DFT-HSE06 run on Ag3AsO4 (R3c), under uniaxial strain of +1% in the [11-20] direction finished: volume = 14.9 Å³/atom; vs experiment: unstrained Ag3AsO4 (P-43n): volume = 14.31 Å³/atom (diffraction)